{"formula": "potassium nonahydridorhenate(VII)", "sg": "P-62m, hexagonal", "xc": "r2SCAN meta-GGA", "remark": "without LO-TO splitting", "highest zone-center phonon [cm⁻¹]": 2079, "expt.": "highest zone-centre phonon = 1994 cm⁻¹ (powder, Raman spectroscopy)"}
{"formula": "europium dihydride", "sg": "Pnma, orthorhombic", "xc": "r2SCAN meta-GGA", "remark": "without LO-TO splitting", "highest zone-center phonon [cm⁻¹]": 1067}